Q: What does rev-vdW-DF2 give for body-centered cubic lithium metal (biaxially strained by +1.6% in the (001) plane, cell otherwise fixed)?
A: The DOS within ~0.2 eV of E_F is 0.485 states/eV per atom, the avg. Fermi velocity v_F is 8.384 10⁵ m/s, the intraband plasma frequency ω_p (isotropic average) is 6.622 eV, the basal-plane Drude plasma energy ħω_p is 6.621 eV, the Drude plasma energy ħω_p along the c axis is 6.625 eV and the direction-averaged resistivity scaling figure of merit (ρ_0λ) is 9.670 10⁻¹⁶ Ω m².
In the lab, unstrained Li (Im-3m) shows a plasma energy of 6.4 eV (Drude fit to optical data) and a plasma energy of 6.4 eV (by fitting optical data).

Task: estimate the PW91 result for TiTaCN [P4/mmm] (lattice parameters set to TiHfCN values).
Answer: DOS within ~0.2 eV of E_F 0.370 states/eV per atom and avg. Fermi velocity v_F 7.497 10⁵ m/s

Task: estimate the revPBE result for LaRu₂Si₂ [I4/mmm].
Answer: DOS within ~0.2 eV of E_F 0.433 states/eV per atom

Task: estimate the DFT (LDA) result for Zr₂Ni [I4/mcm].
Answer: DOS within ~0.2 eV of E_F 0.997 states/eV per atom